Calculations on α-CsCl (#221) with SCAN yield a longitudinal velocity of sound of 3.12 km/s, a vT of 1.78 km/s and a θ_Debye of 180 K. As measured, CsCl (Pm-3m) has a longitudinal speed of sound of 2.809 km/s (CsCl type, 298 K, Hill average from single-crystal constants, ultrasonic pulse), a transverse speed of sound of 1.586 km/s (CsCl type, 298 K, Hill average from single-crystal constants, ultrasonic pulse) and a Debye temperature of 168 K (CsCl structure, 0 K, from elastic constants, low-temperature limit).

With SCAN, we obtain for U3Si (I4/mcm) a U spin magnetic moment ms of 0.00 μB.

With RPBE, we obtain for Mg2Pb (Fm-3m) a longitudinal velocity of sound of 3.50 km/s, a vT of 2.08 km/s and a θ_Debye of 223 K. In experiments on it, the Debye temperature is 244 K.

Calculations on rock salt CrN (#225) with r²SCAN-L (remark: in its own antiferromagnetic order) yield a net magnetic moment μ of 0.00 Bohr magnetons per atom.

With MS2, we obtain for KBO2 (#167) a unit-cell parameter a of 12.736 angstrom and a cell length c of 7.316 angstrom. As measured, it has a = 12.76, c = 7.34 Å (diffraction).

Calculations on Cs4Ge(P2Se6)2 (Pca21) (on the r2SCAN+rVV10 structure) with B3LYP (remark: it relaxed far from the starting structure) yield a calculated Eg^dir of 2.42 eV.

With PBE+U, we obtain for Ag4V2O7 (#61) (remark: it relaxed far from the starting structure) a unit-cell parameter a of 11.535 angstrom, a unit-cell edge length b of 15.094 angstrom and a cell length c of 18.958 angstrom.

Calculations on C14 ZrAl2 with r²SCAN yield a volume per atom of 17.6 Å^3/atom.

Calculations on A15 V3Ge (#223) with revPBE+D3 yield a V spin magnetic moment ms of 0.00 μB.

Calculations on Ba2B6O9(OH)4 (#4) with vdW-DF-cx yield a unit-cell parameter a of 6.805 angstrom, a unit-cell edge length b of 8.716 angstrom, a cell length c of 8.419 angstrom and an interaxial angle β of 100.77 deg.

Calculations on chalcopyrite CuAlS2 (I-42d) with OFR2 yield a unit-cell parameter a of 5.270 angstrom and a cell length c of 10.453 angstrom. Measurements on it find a = 5.323, c = 10.44 Å (chalcopyrite, 298 K).

Calculations on chalcopyrite AgInSe2 (#122) with PBE+D3 yield an enthalpy of formation of -0.35 eV/atom. When it is measured, the formation enthalpy is -241.8 kJ/mol, or -0.6265 eV/atom.